Computed values

## Cr4NbTa in F-43m, no. 216
r2SCAN meta-GGA results
mean atomic volume: 13.7 Å³ per atom

## CuRbI2Br6 in P-1, no. 2
r2SCAN+rVV10 results
mean atomic volume: 34.6 Å³ per atom

## Pt4Sr3Sb4 in Immm, no. 71
r2SCAN+rVV10 results
mean atomic volume: 25.4 Å³ per atom

## V2O3F3 in Cm, no. 8
r2SCAN+U+rVV10 results
mean atomic volume: 11.5 Å³ per atom

## Hf2Nb3Ge4 in P21/c
r2SCAN meta-GGA results
mean atomic volume: 17.3 Å³ per atom

## simonite HgTlAs3S6
r2SCAN meta-GGA results
mean atomic volume: 26.4 Å³ per atom
experiment: volume = 24.63 Å³/atom (diffraction)

## Mo2MnMgN4 in P2/c, no. 13
r2SCAN meta-GGA results
mean atomic volume: 9.9 Å³ per atom

## Ga3CuIr4Y2 in P-4m2, no. 115
r2SCAN meta-GGA results
mean atomic volume: 17.5 Å³ per atom

## Yb2Cu3Te4O12Cl4 in P-1, no. 2
r2SCAN+rVV10 results
mean atomic volume: 15.5 Å³ per atom

## HoRbCs2F6 in P2_1/c, no. 14
r2SCAN meta-GGA results
mean atomic volume: 22.1 Å³ per atom

## BaNa2Rb2F7 in C2/m, no. 12
r2SCAN meta-GGA results
mean atomic volume: 17.1 Å³ per atom

## Cu2PbK3F9 in P-3m1, no. 164
r2SCAN meta-GGA results
mean atomic volume: 15.4 Å³ per atom

## Ru2SrGe2 in I4/mmm, no. 139
r2SCAN meta-GGA results
mean atomic volume: 19.3 Å³ per atom

## La3AuN in Pnma
r2SCAN+rVV10 results
mean atomic volume: 25.3 Å³ per atom

## BaCu2P2O8 in P-1, no. 2
r2SCAN+U results
mean atomic volume: 12.3 Å³ per atom

## Sn3Au6Ca2 in P-62m, no. 189
r2SCAN meta-GGA results
mean atomic volume: 23.4 Å³ per atom